DFT results

IrNiSi (P4₂/mmc, no. 131) was studied in PBEsol, where its volume per atom equals 13.4 Å3/atom.

CrSn4 (Im-3m) was studied in AM05, where its volume per atom equals 24.3 Å3/atom.

Within r2SCAN, Ca₆Se₃S₂ (C2/m, no. 12) is found to have a volume per atom of 26.8 Å3/atom.

V₇Cr (I4/mmm, no. 139) was studied in HISS, where its volume per atom equals 12.7 Å3/atom.

NbO₂F (Cc, no. 9) was studied in r2SCAN+D3(BJ), where its volume per atom equals 14.1 Å3/atom.

Within PET-OMat-S (machine-learned potential), Ga3AlN3Sb (Cm) (+2.4% biaxial strain in the (001) plane) is found to have a volume per atom of 15.3 Å3/atom.

beta-V2O5 (P21/m) (+1.2% uniaxial strain along [100]) was studied in rVV10, where its volume per atom equals 11.7 Å3/atom. As measured, unstrained V2O5 (Pmmn) has a volume of 12.80 Å³/atom (292 K, diffraction).

Within optB88-vdW, SnGeSSe (Pmmn, no. 59) (P = 1.5 GPa) is found to have a volume per atom of 24.4 Å3/atom.

SnBeSe2 (P63mc) was studied in LDA, where its volume per atom equals 21.9 Å3/atom.

Within PBEsol, tetragonal AgGaS₂ (-0.75% axial strain in the [001] direction) is found to have a volume per atom of 20.9 Å3/atom. In experiments on unstrained AgGaS2 (I-42d), the volume is 21.15 Å³/atom (diffraction).

Within HSE06, In3Al2N5 (I-4m2) is found to have a volume per atom of 13.2 Å3/atom.

Within PBEsol, Ag₃In₂ (P3̄m1, no. 164) is found to have a volume per atom of 20.5 Å3/atom.

AgTlGeF₆ (P312, no. 149) (biaxial ε∥ = -1.5%, (0001) plane) was studied in SevenNet-0 (machine-learned potential), where its volume per atom equals 18.9 Å3/atom.

Within MACE-MPA-0 (machine-learned potential), TiPdB (P3̄m1, no. 164) is found to have a volume per atom of 12.3 Å3/atom.

Within HSEsol+SOC, AgGa3 (P4/mmm) is found to have a volume per atom of 17.0 Å3/atom.

Within SevenNet-l3i5 (machine-learned potential), TaPd₂ (Immm, no. 71) (biaxial ε∥ = -2.25%, (100) plane) is found to have a volume per atom of 15.9 Å3/atom. Experimentally, unstrained TaPd2 (Immm) has a volume of 15.36 Å³/atom (diffraction).

Within MS0, Cu is found to have a volume per atom of 11.2 Å3/atom. When it is measured, the volume is 11.81 Å³/atom (diffraction).

Within SCAN+rVV10, CsKAl₂Pb₂ (P4mm, no. 99) is found to have a volume per atom of 33.5 Å3/atom.

Sn₄AsI₂Br₃ (C2/m, no. 12) was studied in PBEsol, where its volume per atom equals 33.4 Å3/atom.

Sn₃O₄ (P2₁/c, no. 14) (biaxial ε∥ = +3.6%, (100) plane) was studied in optB86b-vdW, where its volume per atom equals 17.3 Å3/atom.

Within PET-OMat-S (machine-learned potential), SrPbTe₂ (R3̄m, no. 166) is found to have a volume per atom of 37.0 Å3/atom.

Al₆PAs₅ (P4̄m2, no. 115) was studied in r2SCAN, where its volume per atom equals 22.5 Å3/atom.

Within rVV10, HgCPN (P2₁/m, no. 11) is found to have a volume per atom of 20.9 Å3/atom.

Within PBEsol, Bi₄O₄TeS (Cmmm, no. 65) is found to have a volume per atom of 18.7 Å3/atom.

CaZn5S4Se2 (P3m1) was studied in r2SCAN, where its volume per atom equals 22.1 Å3/atom.

Au2ZnSnTe4 (I-4) was studied in LDA, where its volume per atom equals 30.0 Å3/atom.

Within SOGGA, Cd₄ZnSeTe₄ (I4̄m2, no. 119) is found to have a volume per atom of 31.3 Å3/atom.

Within MACE-MPA-0 (machine-learned potential), FeIn₃ (P4₂/mnm, no. 136) is found to have a volume per atom of 21.6 Å3/atom.

Mo3WO12 (Cm) was studied in PET-MAD-S 1.6 (machine-learned potential), where its volume per atom equals 14.1 Å3/atom.

Within LDA, zinc-blende AlN is found to have a volume per atom of 10.3 Å3/atom. Experimentally, AlN (P63mc) has a volume of 10.43 Å³/atom (diffraction).

Cd2Be5Te7 (R3m) was studied in r2SCAN, where its volume per atom equals 26.0 Å3/atom.

Within LDA, TiCrC₂ (R3m, no. 160) is found to have a volume per atom of 8.9 Å3/atom.